- InLiNaSbS<sub>4</sub> in P2/m: PBEsol atomic volume 20.3 Å3/atom
- FeWV<sub>6</sub> in Amm2, biaxial ε<sub>∥</sub> = +1%, (001) plane: SevenNet-l3i5 (machine-learned potential) atomic volume 13.4 Å3/atom
- CdPb<sub>3</sub>SSe<sub>3</sub> in P4mm, biaxial ε<sub>∥</sub> = +0.5%, (001) plane: WC atomic volume 27.0 Å3/atom
- Mo<sub>2</sub>PbCaO<sub>8</sub> in I-4: r2SCAN atomic volume 14.0 Å3/atom
- GaMo<sub>3</sub>C<sub>2</sub> in P6<sub>3</sub>/mmc: SevenNet-0 (machine-learned potential) atomic volume 12.5 Å3/atom
- Cd<sub>2</sub>TeCl<sub>2</sub> in P-3m1: rev-vdW-DF2 atomic volume 26.5 Å3/atom
- Au<sub>2</sub>Rh<sub>2</sub>Ba<sub>4</sub>CN in I4/mmm: PBEsol atomic volume 24.4 Å3/atom
- Hf<sub>2</sub>In<sub>2</sub>O<sub>7</sub> in C2/m: r2SCAN+rVV10 atomic volume 14.8 Å3/atom
- TlGeSbBr<sub>6</sub> in P312: r2SCAN atomic volume 36.3 Å3/atom
- Cd4Hg2SeSTe4 in C222, -0.5% biaxial strain in the (001) plane: Stillinger-Weber (force field) atomic volume 31.0 Å3/atom
- Al<sub>6</sub>Ag<sub>5</sub> in Immm: r2SCAN atomic volume 17.0 Å3/atom
- SnInCuO<sub>4</sub> in Imma: r2SCAN atomic volume 13.0 Å3/atom
- ZrLa<sub>2</sub>O<sub>2</sub> in I4/mmm: PBEsol atomic volume 24.1 Å3/atom
- C7H5F2NO in P21, at 4 GPa: r2SCAN+D3(BJ)-ATM atomic volume 8.3 Å3/atom [experiment: C7H5F2NO (P21) at ambient pressure: volume 10.34 Å³/atom (123 K, diffraction)]
- IrBaSiO<sub>6</sub> in P312: r2SCAN atomic volume 13.9 Å3/atom
- ordered K<sub>0.5</sub>Rb<sub>0.5</sub>UO<sub>3</sub> in Fm-3m, uniaxial strain ∥ [111]: +3%: LDA+U atomic volume 15.9 Å3/atom
- PbZn3SSe3 in Pmm2, +1% uniaxial strain along [010]: PET-MAD-S 1.6 (machine-learned potential) atomic volume 25.2 Å3/atom
- Al<sub>5</sub>Ni<sub>3</sub>Pt<sub>2</sub> in P2/m, uniaxial strain ∥ [001]: -1.2%: r2SCAN atomic volume 12.8 Å3/atom
- WS2 in R-3m: rev-vdW-DF2 atomic volume 17.9 Å3/atom [experiment: WS2 (R3m): volume 17.74 Å³/atom (diffraction)]
- Ag7Ni2Sn2Sb in P-3m1, at 12 GPa: PBEsol atomic volume 15.7 Å3/atom
- ordered Mo<sub>0.5</sub>W<sub>0.5</sub>Co<sub>2</sub>Ni in Cmmm, biaxial ε<sub>∥</sub> = -2.4%, (010) plane: EAM (force field) (remark: doubtful: it relaxed to a cell whose proportions differ from the given one's by over 8%) atomic volume 11.9 Å3/atom
- HgTl4P4Te in R3m: HSE06 atomic volume 28.8 Å3/atom
- LaAuO2 in Pnnm: AM05 atomic volume 16.7 Å3/atom
- BePbPSb in Cc: r2SCAN atomic volume 24.8 Å3/atom